AlAg12Mg3 [P4/mmm, no. 123]
functional: BLYP
DOS near E_F (about ±0.4 eV): 0.292 states/eV per atom

ordered Sr1.5Ca0.5IrAuIn4 [Cm, no. 8]
functional: HISS
remark: doubtful: it includes the strain energy of another functional's geometry
mixing energy relative to Sr2IrAuIn4 and Ca2IrAuIn4 in the Amm2 structure: 0.046 meV per atom

FeCo8Ni3 [P-31m], neutral Co-on-Ni antisite (site 2 of 2), 36-atom cell
functional: r2SCAN
DOS near E_F (about ±0.4 eV): 0.792 states/eV per atom
electron spin polarization in an energy window around E_F: -63.36 %
net magnetic moment of the simulation cell (spin only): 58.62 Bohr magnetons
largest on-site spin moment: 2.823 Bohr magnetons

MnBr2 [P63mc, no. 186], neutral vacant manganese site, supercell of 24 atoms, under bromine-rich conditions
functional: HSE06
remark: doubtful: it includes the strain energy of another functional's geometry
formation enthalpy: 1.1 eV

SnPbTe2 [R-3m, no. 166], (11-20) surface plane, d_slab = 9.0 Å
functional: SCAN
remark: doubtful: it includes the strain energy of another functional's geometry
surface energy σ: 0.3 J m⁻²

Ir3Sr5O12 [P-62m, no. 189], ruthenium incorporated on the iridium sublattice, 1 of 6 replaced
functional: r2SCAN
remark: doubtful: the cells may be in different spin or electronic states, so their differences needn't come from the stated change
ΔE_sub: -1.9 eV

ordered Ba2.5Ca0.5Mg2 [P4/mmm, no. 123], (110) surface plane, d_slab = 12.2 Å
functional: HSE06
DOS near E_F (about ±0.2 eV): 0.915 states/eV per atom

Sn6Ru4Y [I-42m, no. 121], (001) surface plane, d_slab = 4.9 Å
functional: r2SCAN
remark: doubtful
DOS near E_F (about ±0.2 eV): 1.098 states/eV per atom

PtCs2I2Br2 [Pmm2, no. 25]
functional: r2SCAN0
calculated band gap: 3.7 eV

VSi2 [I4/mmm, no. 139], tin incorporated on the silicon sublattice, 1 of 18 replaced
functional: HSE06
DOS near E_F (about ±0.4 eV): 0.319 states/eV per atom

BaZrN2 [P4/nmm], (100) surface, 6.2 Å film
functional: HSE06
ionization energy: 3.2 eV

Bi4Au4O4Se3S [Imm2, no. 44]
functional: r2SCAN
average distance d_avg from Se to the 2 nearest atoms: 2.510 Å

ordered Mg0.25Cd0.75S0.5Se0.5 [R3m, no. 160], neutral vacant magnesium site, 32-atom host supercell
functional: r2SCAN
remark: doubtful: the moment doesn't fit the electron count, so bands are partly filled on this k-mesh
calculated width of the largest electronic gap close to E_F: 1.447 eV
calculated energy of the lowest unoccupied state relative to the highest occupied state: 0.000 eV

Ti3AlC [C2/m], Sb substituting for Ti, 1 in 21
functional: r2SCAN
a-axis lattice constant: 5.919 Å
length of lattice vector b: 5.917 Å
lattice parameter c: 4.183 Å
average distance from the dopant site to its 2 nearest neighbors: 2.231 Å
change in average atomic volume: 1.243 %

CsCuBi2S4 [Cmcm]
functional: PET-OMat-S (machine-learned potential)
formation enthalpy: -0.5 eV/atom

MoLiNa2O3F3 [R3, no. 146]
functional: CHGNet 0.3.0 (machine-learned potential)
bulk elastic modulus: 40 GPa

AgTa8 [I4/mmm, no. 139], cadmium incorporated on the silver sublattice, 1 of 5 replaced
functional: HISS
DOS near E_F (about ±0.4 eV): 0.657 states/eV per atom

TaGaO4 [I41md, no. 109]
functional: RS-DDH
calculated width of the largest electronic gap close to E_F: 4.521 eV
calculated energy of the lowest unoccupied state relative to the highest occupied state: 4.521 eV
lab value: TaGaO4 (P2/c): band gap = 4.61 eV (powder, diffuse reflectance)

In3Ga2PSb4 [Imm2], As substituting for Sb (site 1 of 4), 1 in 12
functional: PBEsol
ΔE_sub: -0.2 eV

In6GaAs6Sb [P1], neutral As interstitial, 28-atom cell, from the pure elements
functional: N12
remark: doubtful
formation enthalpy: 2.2 eV

V5Te4 [I4/m, no. 87]
functional: PBEsol
DOS near E_F (about ±0.4 eV): 0.800 states/eV per atom
electron spin polarization in an energy window around E_F: -1.26 %
largest on-site spin moment: 0.096 Bohr magnetons

Ti8Ta [I4/mmm]
functional: EAM (force field)
V/N: 18 Å³ per atom

CoMnS3 [P21/m], (010) surface, 11.4 Å film
functional: r2SCAN
remark: doubtful
surface energy σ: 0.9 J m⁻²

Cu2Pt7 [P-31m, no. 162], nickel incorporated on the copper sublattice, 1 of 6 replaced
functional: r2SCAN
electron spin polarization in an energy window around E_F: -4.79 %